r2SCAN+D3(BJ) run on ScIn₂S₄ (R3̄m, No. 166), lattice fixed to that of ScIn₂Se₄ finished: density of states within about 0.2 eV of the Fermi level = 0.503 states/eV per atom
PBE0 run on Li₂HgSiS₂Se₂ (C2, No. 5) (remark: doubtful: it includes the strain energy of another functional's geometry) finished: energy relative to the Fmm2 order = -5.601 meV/atom
DFT-PBEsol run on PuPt₃ (P4/mmm, No. 123) (remark: not the ground state) finished: formation energy = -0.73 eV/atom; vs experimental value: PuPt3 (Pm-3m): formation enthalpy -219 kJ/mol (298 K, Knudsen effusion mass spectrometry)
r2SCAN+D3(BJ) run on PtS2Cl6 (P-1) finished: lattice constant a = 4.947 Å, lattice constant b = 5.980 Å, lattice constant c = 7.958 Å, density = 3.511 g/cm³, mean distance to the nearest neighbour = 2.114 Å, shortest distance from Pt to its first shell of neighbours = 2.266 Å; vs experimental value: a = 4.339, b = 6.821, c = 8.174 Å (on the paper's own axes)
LMBJ run on SiGe (I4̄, No. 82), lattice fixed to that of SiSn (remark: doubtful: the gap is so narrow that the bands may be crossed or inverted) finished: calculated smallest direct gap = 0.102 eV
hybrid DFT (HSE06) run on Cs₂KYBr₆ (Fm3̄m, No. 225), biaxially strained by +1.2% in the (001) plane finished: volume = 42.6 Å³/atom
PBEsol+SOC run on CrAu₂ (I4/mmm, No. 139) finished: density of states within about 0.4 eV of the Fermi level = 0.701 states/eV per atom, largest spin moment on one atom = 3.321 μB, largest orbital moment on one atom, in size = 0.043 μB
hybrid DFT (HSE06) run on Cs₂TaSBr₅ (I4mm, No. 107) finished: lattice constant a = 7.634 Å, lattice constant c = 11.34 Å, density = 4.413 g/cm³, mean distance to the nearest neighbour = 2.784 Å